Calculated properties

SevenNet-0 (machine-learned potential) run on Ba1 Ge1 K2 O4 (space group I-4, No. 82) finished: bulk modulus = 41 GPa
r2SCAN+rVV10 run on Al, relaxed from I4/mmm finished: bulk modulus = 94 GPa [observed: bulk modulus = 75.5 GPa (293 K)]
DFT-PBE run on L12 NbRu3 finished: bulk modulus = 272 GPa
MACE-MPA-0 (machine-learned potential) run on YTaCu2Si4 (space group P4mm) finished: bulk modulus = 128 GPa
WC run on antifluorite Mg2Ge finished: bulk modulus = 53 GPa [observed: bulk modulus = 54.6 GPa (single crystal, from measured single-crystal elastic constants)]
DFT-PBEsol run on Ga1 Nb1 O4 (space group Cmmm, No. 65) finished: bulk modulus = 201 GPa
PET-OMAD-S+D3(BJ) (machine-learned potential) run on NaAlTe2 (space group I4/mcm) finished: bulk modulus = 31 GPa
MACE-MPA-0 (machine-learned potential) run on Co5 Ge3 Pd3 Si1 (space group P3m1, No. 156) finished: bulk modulus = 160 GPa
DFT-PBE run on rocksalt ScN (space group Fm-3m, No. 225) finished: bulk modulus = 199 GPa [observed: bulk modulus = 221 GPa (powder, synchrotron XRD in a diamond anvil cell to 53.9 GPa)]
DFT-PBE run on Al1 B1 N2 (space group P-4m2, No. 115) finished: bulk modulus = 258 GPa
non-SCC DFTB (tight binding) run on C (space group Ia-3) finished: bulk modulus = 355 GPa [observed: C (diamond, Fd-3m): bulk modulus = 443 GPa (polycrystal, CVD diamond)]
DFT (r2SCAN) run on In2GaAs3 (space group P3m1) finished: bulk modulus = 61 GPa
DFT-PBEsol run on Ru3 W1 (space group Pm-3m, No. 221), with the lattice vectors of NbRu3 finished: bulk modulus = 305 GPa
DFT-PBE run on Si1 Zr1 (space group Cmmm, No. 65), with the lattice vectors of TiSi finished: bulk modulus = 251 GPa
PET-MAD-S 1.6 (machine-learned potential) run on Al2 In1 N4 Y1 (space group P3m1, No. 156) finished: bulk modulus = 154 GPa
DFT (LDA) run on galena (PbS) finished: bulk modulus = 65 GPa [observed: bulk modulus = 62.8 GPa (rocksalt (B1))]
MACE-MPA-0 (machine-learned potential) run on N2 V1 Zr1 (space group P4/mmm, No. 123) finished: bulk modulus = 230 GPa
PET-OMat-S (machine-learned potential) run on Co3 Fe3 Ge4 Li1 (space group R3m, No. 160) finished: bulk modulus = 138 GPa
MACE-MPA-0 (machine-learned potential) run on PtNi3SiGe3 (space group Pm) finished: bulk modulus = 134 GPa
DFT-PBE run on MgO (space group F-43m), on the lattice of ZnO finished: bulk modulus = 114 GPa [observed: unstrained MgO (Fm-3m): bulk modulus = 159.9 GPa]
SevenNet-0 (machine-learned potential) run on MgZnSi2O6 (space group R3) finished: bulk modulus = 178 GPa
MACE-MPA-0 (machine-learned potential) run on vacancy-ordered double perovskite Cs2SnCl6 finished: bulk modulus = 9 GPa
GFN1-xTB (tight binding) run on 2H-WS2 (space group P63/mmc, No. 194) (remark: doubtful: it relaxed to a cell whose proportions differ from the given one's by over 8%) finished: bulk modulus = 63 GPa [observed: bulk modulus = 61 GPa]
RPBE run on As1 La1 (space group F-43m, No. 216) finished: bulk modulus = 39 GPa [observed: As1 La1 (Fm-3m): bulk modulus = 92 GPa]